Crystal	Space group	System	lab value	Method	Volume [Å³ per atom]
monoclinic TaNbO5 (tantalum niobium oxide)	C2/m	-	-	SevenNet-l3i5+D3(BJ) (machine-learned potential)	14.2
Sn3GeO8	Pmmm	-	-	PBEsol	11.5
rhombohedral CdPbSeTe	R3m	-	-	LDA	26.8
orthorhombic ZrSi3O8	Immm	-	-	r2SCAN	9.1
trigonal CoCl2 (cobalt chloride)	P-3m1	-	CoCl2 (R-3m): volume 21.09 Å³/atom (diffraction)	rev-vdW-DF2	19.9
tetragonal Si3CGe2	I-4m2	-	-	PET-OMAD-S (machine-learned potential)	16.9
rhombohedral V2CoIrSi8 (vanadium cobalt iridium silicide)	R3m	-	-	PBEsol	14.3
tetragonal SnPbGe2 (tin lead germanide)	P-4m2	-	-	RPBE	32.6
Al3BN4	P3m1	-	-	PET-OMat-S (machine-learned potential)	9.5
HfAu2	I4/mmm	-	-	PBE	18.8
sulvanite-type VCu3Se4	-	-	-	WC	21.0
monoclinic Co-Pd compound Co5Pd2	C2/m	+3% biaxial strain in the (100) plane	-	EAM (force field)	12.7